Calculated properties

trigonal diniobium nitride (Nb2N) (space group P-3m1) by r2SCAN -> ρ 8.08 g/cm3, cohesive energy per atom 6.80 eV per atom, DOS(EF) 0.398 per eV per atom [experiment: Nb2N (phase not stated): density 8.231 g/cm³ (X-ray density)]
scheelite-type calcium molybdate by r²SCAN+rVV10 -> EST(h⁺) 0.40 eV, hole polaron level above the VBM 1.42 eV
CdCl2 (space group R-3m) by r²SCAN0 -> calculated direct band gap 6.27 eV, ρ 3.87 g/cm3 [experiment: band gap 6.4 eV (single crystal, near-normal-incidence reflectance), density 4.047 g/cm³ (298 K, specific gravity)]
tetragonal MgZn2Be3Te6 (space group I-42d) by r²SCAN+rVV10 -> largest principal effective mass of holes 0.53 m_e, vertical energy spacing from the valence band edge to the next band below 0.01 eV, minimum splitting between the top two valence bands near the VBM 0.00 eV, energy separation between the VBM and the opposite-spin valence band edge 0.00 eV
Pt2ZrAl (space group P63/mmc), (11-22) surface by PBEsol -> work function φ 4.09 eV
triclinic Zn18GaHf5Zr15N40 (space group P1) by r2SCAN -> signed distance to the hull of all other phases (positive above) 40 meV/atom, DOS(EF) 0.14 per eV per atom
rhombohedral TiNi4Al3 (space group R-3m) by r2SCAN -> bulk modulus B0 178 GPa
rhombohedral YAgO2 (space group R-3m) by an optimally tuned hybrid with spin-orbit coupling -> calculated E_gap 4.37 eV
BaTe (space group Pm-3m), (211) surface by band alignment in G0W0 (on r²SCAN's bands) (remark: about 0.3 eV less on a face of like energy) -> ionisation energy of the most stable surface (G₀W₀) 4.76 eV, depth of the G0W0 conduction band minimum below the vacuum level at the most stable surface 2.82 eV [experiment: BaTe (cubic, Fm-3m): ionisation energy 4.8 eV (298 K, photoelectric threshold), electron affinity 1.43 eV (298 K)]
monoclinic Ba20OTe19 (space group Cc) by r²SCAN+rVV10 -> modulus of elasticity in shear 17 GPa, Young's modulus of elasticity 44 GPa
Li2HgZn2SnS6 (space group P-4), (102) surface by r2SCAN -> surface energy per unit area 0.45 J/m2
Ba2CoMoO6 (space group Fm-3m), u: Mo 7 by r²SCAN+U with 7 eV on Mo -> OER overpotential 0.53 V, reaction Gibbs energy ΔG of the OH-to-O step 1.65 eV, OH adsorption free energy 0.06 eV
Mn3NiGe3 (space group Pnma) by r2SCAN -> ρ 6.88 g/cm3, signed distance to the hull of all other phases (positive above) 52 meV/atom, cohesive energy per atom 3.89 eV per atom, DOS(EF) 0.44 per eV per atom
orthorhombic HoErFeB6 (space group Pbam) by r²SCAN+rVV10 (remark: 4f moments left out) -> net magnetization 0.00 Bohr magnetons per atom
GaAlN2 (space group I-42d) by HSE06 -> calculated direct band gap 4.27 eV
Ge2Ta2O7 (space group Cmc21) by HSE06 -> calculated direct band gap 3.52 eV
triclinic Sc6TiNb5O24 (space group P-1) by r2SCAN -> modulus of elasticity in shear 67 GPa, Young's modulus of elasticity 179 GPa
Heusler Pd2TiSn (space group Fm-3m), (111) surface by r2SCAN -> surface energy per unit area 1.37 J/m2
orthorhombic Ba4Sb2O (space group Pnma) by an optimally tuned hybrid (PBE-based, with a spin-orbit correction) -> calculated Eg,dir − Eg,fund (OT hybrid functional) 0.13 eV
tetragonal Li2BaSnS4 (space group I-42m) by r²SCAN+rVV10 -> ΔEf -1.47 eV per atom
orthorhombic MgPt3Sn5 (space group Imm2) by r2SCAN -> bulk modulus B0 105 GPa
triclinic Mg8MnMo15O32 (space group P-1) by r²SCAN+U -> bulk modulus B0 158 GPa
Be2SeS (space group Pmn21) by derived from a search for surface states (r²SCAN) (remark: may differ on a face or cut of like energy) -> surface-to-bulk band gap ratio (semilocal DFT) 94 %
HfCo2Si2 (space group I4/mmm) by r2SCAN -> net magnetization 0.00 Bohr magnetons per atom